Calculated properties

crystal; space group; case; theory; remark; result; measured
D1a TiCu₄; -; biaxially strained by +4.5% in the (001) plane, cell otherwise fixed; r2SCAN; doubtful; E_strain 42.75 meV/atom; -
Sn₂S₃Te; No. 156; -3% uniaxial deformation along [11̄00]; rev-vdW-DF2; -; strain averaged over the two transverse directions 1.050 %; -
MnFeIn; Pnma; -; SevenNet-l3i5 (machine-learned potential); doubtful: it relaxed to a cell whose proportions differ from the given one's by over 8%; E_form 0.19 eV atom⁻¹; -
L12 Ni₃Al; -; -; r2SCAN; -; "electronic density of states near the Fermi level (within about 0.2 eV) 0.584 states/eV per atom; average Fermi velocity 3.102 10⁵ m/s; spin polarisation in the vicinity of the Fermi level -63.89 %; polycrystalline shear modulus in the Voigt-Reuss-Hill approximation 99.81 GPa; VRH-averaged elastic modulus E 256.9 GPa; elastic constant C11 272.9 GPa"; shear modulus = 77 GPa (γ', polycrystalline average), Young's modulus = 203.1 GPa (polycrystal, 298 K), C11 = 223 GPa (single crystal, 300 K)
Zr₅Cu₃; No. 123; -; MS-PBEl; -; mean atomic volume 18.7 A^3/atom; -
RuGa₂; No. 70; +1% equibiaxial strain in (001); GW (G0W0 from r2SCAN); -; calculated E_g 0.97 eV; unstrained RuGa2 (Fddd): optical gap = 0.85 eV (298 K)
Cs₄RbAuO₂S; No. 123; -; SevenNet-0 (machine-learned potential); -; "polycrystalline shear modulus in the Voigt-Reuss-Hill approximation 8.76 GPa; VRH-averaged elastic modulus E 22.82 GPa; elastic constant C11 34.31 GPa; elastic constant C12 8.40 GPa; elastic constant C13 11.46 GPa; elastic constant C33 43.96 GPa"; -
CrPd₅Te; No. 123; -; TM; -; "electronic density of states near the Fermi level (within about 0.4 eV) 0.776 states/eV per atom; largest atomic spin magnetic moment 3.429 μ_B"; -
AuBiAs; No. 198; -; HSE06; -; lowest Γ-point phonon frequency excluding acoustic modes (imaginary reported as negative) 39.53 cm-1; -
Sc3PBi2; P-3m1; -; r2SCAN; -; electronic density of states near the Fermi level (within about 0.2 eV) 0.251 states/eV per atom; -
hexagonal EuCl₃; -; -; HSE06; -; net magnetic moment μ 1.50 μ_B/atom; -
K₂LiScBr₆; No. 87; -; WC; -; E_form -1.85 eV atom⁻¹; -
Ba₂Ag₂Pd₂Sb₃; No. 119; -; MS2; doubtful: it includes the strain energy of another functional's geometry; E_form -0.65 eV atom⁻¹; -
CO2; Cmce; at 1 GPa; SOGGA11; -; harmonic average of the effective mass of holes over crystal directions 2.966 m0; -
TaHfC₂; No. 12; -; r2SCAN; -; electronic density of states near the Fermi level (within about 0.4 eV) 0.254 states/eV per atom; -
Ta₃Rh₅; No. 65; -; r2SCAN; -; electronic density of states near the Fermi level (within about 0.2 eV) 0.716 states/eV per atom; -
TiV₂W; No. 71; -; SG4; -; "electronic density of states near the Fermi level (within about 0.2 eV) 1.357 states/eV per atom; average Fermi velocity 3.170 10⁵ m/s"; -
UH₂O₄; No. 64; -; PBEsol; -; "lowest Γ-point phonon frequency excluding acoustic modes (imaginary reported as negative) 56.89 cm-1; orientationally averaged electronic relative permittivity ε_r,∞ 4.382; orientationally averaged refractive index in the long-wavelength limit 2.093"; UH2O4 (β, Pbca): refractive index = 1.735 (at 589 nm, least principal value)
CaLaCuS3; Cmcm; -; r2SCAN; -; harmonic average of the effective mass of holes over crystal directions 0.981 m0; -
TaRuNiPt; No. 47; -; RPA@r2SCAN; -; E_form -0.49 eV atom⁻¹; -
BiInSb₂Te₆; No. 5; C2-type order, 54% pairs of dissimilar atoms; HSE06; -; calculated E_g 0.00 eV; -
half-Heusler MgCuSb; No. 216; +3% equibiaxial strain in (001); LDA; -; lowest Γ-point phonon frequency excluding acoustic modes (imaginary reported as negative) 157.8 cm-1; -
V₂CrTi; No. 123; -; PBEsol; -; "elastic constant C13 140.0 GPa; elastic constant C33 270.6 GPa; elastic constant C44 20.45 GPa; polycrystalline Poisson's ratio ν (Hill average) 0.407; longitudinal sound speed in the polycrystalline material 6.075 km s⁻¹; aggregate shear-wave velocity V_S 2.411 km s⁻¹"; -
CsCdBiBr₆; No. 163; -; PET-MAD-S 1.6 (machine-learned potential); -; "polycrystalline shear modulus in the Voigt-Reuss-Hill approximation 4.80 GPa; VRH-averaged elastic modulus E 12.98 GPa; elastic constant C11 25.45 GPa; elastic constant C12 14.07 GPa; elastic constant C13 11.86 GPa; elastic constant C33 14.54 GPa"; -
PdNiCuIn; No. 47; -; HSE06; -; "electronic density of states near the Fermi level (within about 0.2 eV) 0.236 states/eV per atom; average Fermi velocity 6.103 10⁵ m/s; polycrystalline shear modulus in the Voigt-Reuss-Hill approximation 58.60 GPa; VRH-averaged elastic modulus E 154.7 GPa; polycrystalline Poisson's ratio ν (Hill average) 0.320; longitudinal sound speed in the polycrystalline material 4.709 km s⁻¹"; -
Al₄B₂N₂As₃P; No. 1; under an applied pressure of 5 GPa; HSE06; -; calculated E_g 0.76 eV; -
BaMn₂F₆; No. 162; -; PBEsol; without LO-TO splitting; highest optical phonon frequency at Γ 408 cm-1; -
Pt₄Rh; No. 87; same cell size and shape as Co₄Rh; optPBE-vdW; -; electronic density of states near the Fermi level (within about 0.2 eV) 1.303 states/eV per atom; -
MAX-phase V₂GaC; -; +0.5% uniaxial deformation along [11̄00]; PBEsol; -; calculated E_g 0.00 eV; -
hexagonal Ge₂Bi₂Te₅; -; biaxially strained by -2.4% in the (0001) plane, cell otherwise fixed; PBEsol; -; calculated minimum vertical band gap 0.584 eV; -
BaFeRhO₆; No. 149; -; r2SCAN; doubtful; "elastic constant C44 34.46 GPa; polycrystalline Poisson's ratio ν (Hill average) 0.332; longitudinal sound speed in the polycrystalline material 5.579 km s⁻¹; aggregate shear-wave velocity V_S 2.799 km s⁻¹; Debye temperature from elastic constants 386.1 K"; -
Ca₄HfZr₃S₁₂; No. 6; -; PBEsol; -; harmonic average of the effective mass of holes over crystal directions 0.661 m0; -